DFT results

## orthorhombic AlZr4C2 (No. 63), interstitial F (F_i)
r²SCAN results
binding energy (BE) of one additional F atom: 3.67 eV
change in cell volume induced by one extra fluorine atom: 7.2 Å^3
change in total magnetic moment of the cell on adding one F atom: 0.00 μ_B

## face-centered cubic Rh
r²SCAN results
elongation of the equilibrium crystal habit: 1
degree of flatness of the equilibrium particle shape: 1
fraction of the Wulff shape covered by the predominant {hkl} family: 57 %
mean surface energy of the equilibrium morphology: 2.43 J m⁻²
formation energy ΔEf for a 5 nm crystallite: 0.265 eV/atom
sphericity of the Wulff shape: 0.94

## monoclinic Ca4LaO10B3 (No. 8)
G0W0 with spin-orbit coupling results
calculated Eg: 7.2 eV

## tetragonal RhCo4 (No. 87)
r²SCAN results
elastic shear modulus: 97 GPa
elastic modulus (E): 253 GPa

## orthorhombic PbGeS2 (No. 26)
QSGW with the vertex results
vertex-corrected QSGW band gap: 1.87 eV
lowest direct QP bandgap (QSGW incl. vertex correction): 2.03 eV

## LiNi3Si (Cmcm)
r²SCAN results
cell volume per atom: 10 Å3/atom

## hexagonal In3Au10 (No. 176)
r²SCAN results
formation energy: -0.1 eV/atom

## tetragonal ZnCd2CaTe4 (No. 82)
a learned potential, on slabs that it relaxed and DFT didn't results
average surface energy of the equilibrium crystal shape from slabs relaxed with a machine-learned potential rather than DFT: 0.39 J m⁻²
surface area share of the dominant form in the equilibrium morphology (slabs relaxed by ML potential, not DFT): 66 %
flatness of the equilibrium crystal shape from slabs relaxed with a machine-learning potential rather than DFT: 1
equilibrium morphology elongation (slabs optimised with an ML potential, not with DFT): 1
sphericity of the equilibrium crystal shape from slabs relaxed with a machine-learning potential rather than DFT: 0.91

## (101)-oriented tetragonal Ni2B surface (No. 140), no spin
PBEsol results
workfunction: 5.0 eV

## (103)-oriented tetragonal W2B surface (No. 140)
RPBE results
surface energy γ: 3.1 J m⁻²

## hexagonal Mo31SnS64 (No. 187)
HSE06 results
calculated Eg^SOC: 0.47 eV

## LiMg6ScO8 (Fm-3m)
r²SCAN results
elastic shear modulus: 117 GPa
elastic modulus (E): 281 GPa

## Ti2MoZn (Fm-3m)
r²SCAN results
elastic shear modulus: 49 GPa
elastic modulus (E): 134 GPa

## PrAgGa (Imm2)
r²SCAN results
formation energy: -0.5 eV/atom

## Ruddlesden-Popper Fe3Sr4O10
r²SCAN results
formation energy: -2.4 eV/atom

## orthorhombic SnCa (No. 63)
r²SCAN results
compression modulus: 42 GPa

## Sr3SnV12O32 (Cm)
r²SCAN+U results
elastic shear modulus: 30 GPa
elastic modulus (E): 75 GPa

## triclinic Ga3Ca3N5 (No. 2)
r²SCAN+rVV10 results
cell volume per atom: 14 Å3/atom

## orthorhombic ordered Sr0.75Ca0.25O (No. 65)
HSE06 results
calculated Eg: 4.8 eV

## HfMo2 (Fd-3m)
r²SCAN results
formation energy: -0.2 eV/atom
observed: formation enthalpy -19.2 kJ/mol (powder, high-temperature direct synthesis calorimetry)

## cubic MoNa2O4 (No. 227)
HSE06 results
minimum site-exchange energy of two unlike atoms: 10.94 eV

## trigonal Rb3YB2O6 (No. 164)
r²SCAN results
calculated Eg: 3.3 eV

## Ba16Mn7CrO32 (C2/m)
r²SCAN+U results
net magnetic moment μ: 0.0 μB per atom

## hexagonal Zn4Mg6Ac (No. 187)
r²SCAN results
formation energy: -0.2 eV/atom